Computed values

Q: What does SCAN give for Al1 In1 Mg1 Te4 (#82)?
A: The theoretical E_gap is 1.9 eV.

Q: What does GGA-PBEsol give for Co4 Fe3 Ge1 (#123) (pressurized to 4 GPa)?
A: The theoretical E_gap is 0.0 eV.

Task: estimate the sX-LDA result for O11 Sc2 Si4 (#2).
Answer: theoretical E_gap 5.8 eV

Task: estimate the HSE result for ordered Cs0.5Li0.5I (#71).
Answer: theoretical E_gap 4.6 eV

Task: estimate the DSH result for Li1 O4 Rb1 Se1 (#216) (keeping the CsLiSeO4 lattice).
Answer: theoretical E_gap 9.1 eV

Q: What does r²SCAN give for CdGaSbS (R3m) (-2.4% biaxial strain in the (11-20) plane, other dimensions held)?
A: The theoretical E_gap is 0.6 eV.

Q: What does HSE give for Cu2CdTiS4 (I-42m) (-1.5% uniaxial strain along [100])?
A: The theoretical E_gap is 1.7 eV.

Q: What does LDA (VWN) give for Mg2STe (P3m1) (at 2 GPa)?
A: The theoretical E_gap is 1.4 eV.

Task: estimate the HSEsol result for Ta4ZnGeC2 (P-6m2) (on the lattice of V4ZnGeC2).
Answer: theoretical E_gap 0.0 eV

Q: What does rSCAN give for Cu1 Sc1 Si1 (#194) (biaxial ε_∥ = -1.6%, (0001) plane)?
A: The theoretical E_gap is 0.0 eV.

Q: What does B3LYP give for cubic double perovskite Sr2AlTaO6?
A: The theoretical E_gap is 5.5 eV.

Q: What does r²SCAN0 give for Cd5 Hg1 Te6 (#157)?
A: The theoretical E_gap is 2.2 eV.

Q: What does HSE give for C3 Ge3 Si2 (#42)?
A: The theoretical E_gap is 0.9 eV.

Task: estimate the PBEsol0+SOC result for Mg4HgTe5 (R3m).
Answer: theoretical E_gap 1.9 eV

Task: estimate the HSE result for monoclinic Ga2Se3.
Answer: theoretical E_gap 2.1 eV
Measurements on Ga2Se3 (Cc) find a band gap of 2.28 eV (optical absorption edge).

Task: estimate the rVV10 result for Al1 As2 Bi1 In2 (#44).
Answer: theoretical E_gap 0.0 eV

Task: estimate the HSE result for B1 Si2 Zr6 (#189) (keeping the Ti6BSi2 lattice).
Answer: theoretical E_gap 0.0 eV

Task: estimate the HISS result for ordered Sr0.25Ca0.75RhSn (#107).
Answer: theoretical E_gap 0.0 eV

Task: estimate the r²SCAN result for MgScPt (Cmcm) (-4.5% biaxial strain in the (001) plane).
Answer: theoretical E_gap 0.0 eV

Task: estimate the LDA result for Al1 Ga2 N3 (#164).
Answer: theoretical E_gap 1.5 eV
Experimentally, Al1 Ga2 N3 (alloy, P63mc) has a band gap of 4.09 eV (film, photoluminescence peak).

Task: estimate the HSE result for Bi3 Cs3 S5 Se1 (#8).
Answer: theoretical E_gap 1.8 eV

Q: What does HSE give for Ba1 S2 (#140) (under biaxial strain of +1.5% in the (001) plane, other dimensions fixed)?
A: The theoretical E_gap is 2.4 eV.
When Ba1 S2 (C2/c) is measured, the band gap is 2.72 eV (nanostructure, diffuse reflectance).

Q: What does rSCAN give for Mg2AsCl (P4/mmm) (remark: doubtful: the gap is so narrow that the bands may be crossed or inverted)?
A: The theoretical E_gap is 0.1 eV.

Task: estimate the HSE12 result for Sr2PdAuN (P4/mmm) (on the lattice of Sr2PdCuN).
Answer: theoretical E_gap 0.0 eV

Task: estimate the LDA result for Mg1 O1 (+4.5% [001]/[110] shear strain).
Answer: theoretical E_gap 4.8 eV
In experiments on unstrained Mg1 O1 (Fm-3m), the band gap is 7.6 eV.

Q: What does HSE give for Bi1 Mg1 Na1 (#216)?
A: The theoretical E_gap is 0.6 eV.

Q: What does HSE give for ordered Mg0.5Zn0.25Cd0.25Te (#6)?
A: The theoretical E_gap is 2.4 eV.

Q: What does SCAN give for Pd1 Pt1 Sc2 (#123)?
A: The theoretical E_gap is 0.0 eV.

Q: What does mBEEF give for grossite CaAl4O7?
A: The theoretical E_gap is 5.0 eV.

Q: What does SOGGA give for spinel CuGa2O4 (#227)?
A: The theoretical E_gap is 0.0 eV.
When CuGa2O4 (amorphous) is measured, the optical gap is 3.59 eV (film, as-deposited by RF sputtering, not crystallized, Tauc plot).

Task: estimate the HISS result for Al2 Se3 (#9).
Answer: theoretical E_gap 3.5 eV
In experiments on it, the band gap is 3.1 eV.

Q: What does DD-RSH-CAM give for cubic diamond (C) (-0.5% [110] uniaxial strain)?
A: The theoretical E_gap is 5.6 eV.
Experiment gives unstrained C (diamond, Fd-3m) a band gap of 5.33 eV (298 K).